When GaSb (F-43m) is measured, the shear modulus is 34.2 GPa (isotropic average of measured elastic constants), the Young's modulus is 76 GPa (sphalerite), the C11 is 88.34 GPa (cubic), the C12 is 40.4 GPa (single crystal, 298 K, adiabatic) and the C44 is 43.16 GPa (298 K, ultrasonic wave velocities). At the DFT (PBE) level, zinc-blende gallium antimonide (F4̄3m) shows a shear modulus (Hill average) of 28.85 GPa, a Young's modulus (Hill average) of 71.25 GPa, an elastic constant C11 of 72.24 GPa, an elastic constant C12 of 31.01 GPa and an elastic constant C44 of 36.14 GPa.
According to MACE-MPA-0 (machine-learned potential), La3InO (Pm-3m) (on the lattice of Pr3InO) has a shear modulus (Hill average) of 39.26 GPa, a Young's modulus (Hill average) of 100.5 GPa, an elastic constant C11 of 131.5 GPa, an elastic constant C12 of 48.39 GPa, an elastic constant C44 of 37.80 GPa and a Poisson's ratio (Hill average) of 0.280.
At the PET-OMAD-S (machine-learned potential) level, InBP₂ (R3m) shows a shear modulus (Hill average) of 44.07 GPa, a Young's modulus (Hill average) of 113.3 GPa, an elastic constant C11 of 125.3 GPa, an elastic constant C12 of 50.58 GPa, an elastic constant C13 of 61.09 GPa and an elastic constant C33 of 229.7 GPa.
According to PET-OMat-S (machine-learned potential), BaSrZr₂O₆ (P4/mmm) has a shear modulus (Hill average) of 89.10 GPa, a Young's modulus (Hill average) of 222.9 GPa, an elastic constant C11 of 294.8 GPa, an elastic constant C12 of 77.94 GPa, an elastic constant C13 of 75.94 GPa and an elastic constant C33 of 294.6 GPa.
According to SevenNet-0 (machine-learned potential), FeCoF₄ (Cmmm) has a shear modulus (Hill average) of 23.33 GPa and a Young's modulus (Hill average) of 64.73 GPa.
At the PET-OMat-S (machine-learned potential) level, Hf4CN2 (I-4m2) shows a shear modulus (Hill average) of 132.1 GPa, a Young's modulus (Hill average) of 329.9 GPa, an elastic constant C11 of 415.5 GPa, an elastic constant C12 of 125.6 GPa, an elastic constant C13 of 113.3 GPa and an elastic constant C33 of 430.6 GPa.
According to PET-MAD-S 1.6 (machine-learned potential), cupric sulfide (CuS) (F4̄3m) has a shear modulus (Hill average) of 22.97 GPa, a Young's modulus (Hill average) of 63.69 GPa, an elastic constant C11 of 112.8 GPa, an elastic constant C12 of 84.10 GPa, an elastic constant C44 of 31.52 GPa and a Poisson's ratio (Hill average) of 0.387.
At the MACE-MPA-0 (machine-learned potential) level, Ti5NbC3N3 (P3m1) shows a shear modulus (Hill average) of 184.8 GPa, a Young's modulus (Hill average) of 454.8 GPa, an elastic constant C11 of 540.4 GPa, an elastic constant C12 of 173.8 GPa, an elastic constant C13 of 159.0 GPa and an elastic constant C33 of 471.7 GPa.
At the r2SCAN meta-GGA level, scandium mononitride (ScN) (P6₃mc) (constrained to the InN lattice) shows a shear modulus (Hill average) of 55.18 GPa, a Young's modulus (Hill average) of 141.0 GPa, an elastic constant C11 of 193.6 GPa, an elastic constant C12 of 82.12 GPa and an elastic constant C13 of 70.64 GPa.
At the PET-MAD-S 1.6 (machine-learned potential) level, RbHgCl₃ (Pm3̄m) shows a shear modulus (Hill average) of 12.47 GPa, a Young's modulus (Hill average) of 33.16 GPa, an elastic constant C11 of 55.64 GPa, an elastic constant C12 of 20.80 GPa, an elastic constant C44 of 9.95 GPa and a Poisson's ratio (Hill average) of 0.330.
At the PET-OMat-S (machine-learned potential) level, Co₄TiAl₃ (Im3̄m) shows a shear modulus (Hill average) of 70.08 GPa, a Young's modulus (Hill average) of 185.1 GPa, an elastic constant C11 of 217.3 GPa, an elastic constant C12 of 148.8 GPa and an elastic constant C44 of 112.7 GPa.
Experiment gives CdTe (F-43m) a shear modulus of 14.2 GPa. Experiment gives CdTe (zincblende, F-43m) a Young's modulus of 37 GPa. At the PET-OMAD-S (machine-learned potential) level, wurtzite cadmium telluride (P6₃mc) shows a shear modulus (Hill average) of 13.04 GPa, a Young's modulus (Hill average) of 35.33 GPa, an elastic constant C11 of 57.93 GPa, an elastic constant C12 of 33.95 GPa, an elastic constant C13 of 27.89 GPa and an elastic constant C33 of 68.59 GPa.